DFT results

crystal  space group  system  experiment  functional  remark  result
cubic AlSb  F-43m, No. 216  at 2 GPa  AlSb (F-43m) at ambient pressure: density = 4.28 g/cm³; AlSb (zincblende, F-43m) at ambient pressure: a = 6.14 Å (298 K)  PBEsol  -  cell parameter a 6.098 Å; density 4.357 g/cm^3; mean nearest-neighbour distance 2.641 Å; minimum distance from Sb to its nearest neighbors 2.641 Å; d_max from Sb to its first coordination shell 2.641 Å; ΔV/V -3.379 %
delafossite CuInO2  -  -  a = 3.292, c = 17.388 Å (delafossite)  PBEsol  -  cell parameter a 3.297 Å; c 17.27 Å; density 6.447 g/cm^3; mean nearest-neighbour distance 1.911 Å
rhombohedral BaCO3  R3m, No. 160  +4.5% uniaxial strain along [0001]  unstrained BaCO3 (Pnma): density = 4.3 g/cm³ (288 K)  r2SCAN  -  cell parameter a 5.317 Å; density 4.286 g/cm^3; mean nearest-neighbour distance 1.584 Å; minimum distance from O to its nearest neighbors 1.294 Å; d_max from O to its first coordination shell 1.294 Å
rutile O2Sn  -  at 12 GPa  O2Sn (cassiterite, P42/mnm) at ambient pressure: a = 4.754 Å, density = 7 g/cm³ (synthetic)  PBEsol  -  cell parameter a 4.665 Å; c 3.185 Å; density 7.221 g/cm^3; mean nearest-neighbour distance 2.016 Å; minimum distance from O to its nearest neighbors 2.016 Å; d_max from O to its first coordination shell 2.045 Å
trigonal MoP3TaW  P3m1, No. 156  -  -  PBEsol  -  cell parameter a 3.230 Å; c 9.689 Å; density 10.50 g/cm^3; mean nearest-neighbour distance 2.456 Å
omega-phase Ti  -  -  a = 4.598 Å; Ti (P63/mmc): density = 4.5 g/cm³ (298 K)  PBEsol  -  cell parameter a 4.507 Å; c 2.796 Å; density 4.850 g/cm^3; mean nearest-neighbour distance 2.666 Å; minimum distance from Ti to its nearest neighbors 2.602 Å; d_max from Ti to its first coordination shell 2.954 Å
Ga-I  -  -0.5% uniaxial strain along [100]  Ga (Cmce): a = 4.523, b = 7.661, c = 4.524 Å (diffraction, on the paper's own axes)  PBEsol  doubtful: the k-mesh, or the interpolation on it, may be too coarse  cell parameter a 4.505 Å; b 7.583 Å; c 4.463 Å
rock-salt FK  -  -  a = 5.33 Å (sodium chloride structure, 298 K), density = 2.524 g/cm³ (halite type, X-ray density)  PBEsol  -  cell parameter a 5.292 Å; density 2.604 g/cm^3; mean nearest-neighbour distance 2.646 Å; average distance between F and its 6 nearest neighbours 2.646 Å
delafossite CuO2Sc  R-3m, No. 166  at 7.5 GPa  CuO2Sc (3-layer polytype, R-3m) at ambient pressure: a = 3.22, c = 17.1 Å (powder)  PBEsol  -  cell parameter a 3.138 Å; c 16.90 Å; density 4.857 g/cm^3; mean nearest-neighbour distance 1.868 Å; minimum distance from Cu to its nearest neighbors 1.797 Å; d_max from Cu to its first coordination shell 1.797 Å
face-centered cubic Pt  -  at 10 GPa  Pt (fcc, Fm-3m) at ambient pressure: a = 3.92 Å; Pt (native platinum, Fm-3m) at ambient pressure: density = 21.5 g/cm³  PBEsol  -  cell parameter a 3.875 Å; density 22.26 g/cm^3; mean nearest-neighbour distance 2.740 Å; minimum distance from Pt to its nearest neighbors 2.740 Å; d_max from Pt to its first coordination shell 2.740 Å; ΔV/V -3.127 %
NbRuAl2  I-4m2  -  -  r2SCAN  -  cell parameter a 3.966 Å; c 7.700 Å; density 6.797 g/cm^3; mean nearest-neighbour distance 2.764 Å
cubic BaF2  -  at 2 GPa  BaF2 (CaF2 type (C1), Fm-3m) at ambient pressure: a = 6.18 Å; BaF2 (fluorite, Fm-3m) at ambient pressure: density = 4.886 g/cm³ (298 K, X-ray density)  PBEsol  -  cell parameter a 6.070 Å; density 5.208 g/cm^3; mean nearest-neighbour distance 2.628 Å; minimum distance from Ba to its nearest neighbors 2.628 Å; d_max from Ba to its first coordination shell 2.628 Å; ΔV/V -2.964 %
rhombohedral perovskite AlLaO3  -  at 4.5 GPa  AlLaO3 (pseudocubic perovskite, R-3c) at ambient pressure: density = 6.51 g/cm³ (single crystal, 298 K); AlLaO3 (rhombohedrally distorted perovskite, R-3c) at ambient pressure: a = 3.79 Å (pseudo-cubic cell)  PBEsol  -  cell parameter a 5.313 Å; c 12.96 Å; density 6.729 g/cm^3; mean nearest-neighbour distance 2.003 Å; minimum distance from La to its nearest neighbors 2.482 Å; d_max from La to its first coordination shell 2.831 Å
cubic Mo2TaW  F-43m, No. 216  -  -  PBEsol  -  cell parameter a 6.336 Å; density 14.54 g/cm^3; mean nearest-neighbour distance 2.744 Å
rosiaite-type O6PbSb2  -  +2% biaxial strain in the (0001) plane  unstrained O6PbSb2 (hexagonal, P-31m): a = 5.298, c = 5.375 Å (X-ray diffraction)  PBEsol  -  cell parameter a 5.441 Å; c 5.241 Å; density 6.755 g/cm^3; mean nearest-neighbour distance 2.086 Å; minimum distance from O to its nearest neighbors 2.026 Å; d_max from O to its first coordination shell 2.026 Å
L12 Al3Sc  -  -  a = 4.103 Å (L12 ordered cubic, 300 K), density = 3.032 g/cm³ (X-ray density)  PBEsol  -  cell parameter a 4.072 Å; density 3.097 g/cm^3; mean nearest-neighbour distance 2.879 Å